Computed values

With r2SCAN+U shifted to the HSE06 gap, we obtain for vanadium(IV) oxide (VO2) [#2] a real part of the refractive index at 589 nm with the electric field 31° off the b axis of 2.41, a refractive index n at 24° from [100] (λ = 589 nm) of 2.48 and a principal index of refraction at λ = 589 nm with vibration direction 36° from c of 2.67.
With GW (G0W0 from r2SCAN), we obtain for orthorhombic bismuth orthotantalate a calculated band gap of 4.62 eV. Experiment gives BiTaO4 (P-1) a band gap of 2.77 eV (powder, UV-visible diffuse reflectance).
With r2SCAN+U+rVV10, we obtain for ClF6Fe [#4] an atomic volume of 14.2 Å³ per atom.
Calculations on TlBeMnTe3 [Cmcm] with r2SCAN+rVV10 yield an electric field gradient Vzz at Tl of 2.14 ×10²¹ V/m², a ηQ(Tl) of 0.94, an electric field gradient Vzz at Be of 0.12 ×10²¹ V/m², a ηQ(Be) of 1, a magnitude of CQ(Be) of 0.147 MHz and a highest pure quadrupole resonance frequency of beryllium of 0.085 MHz.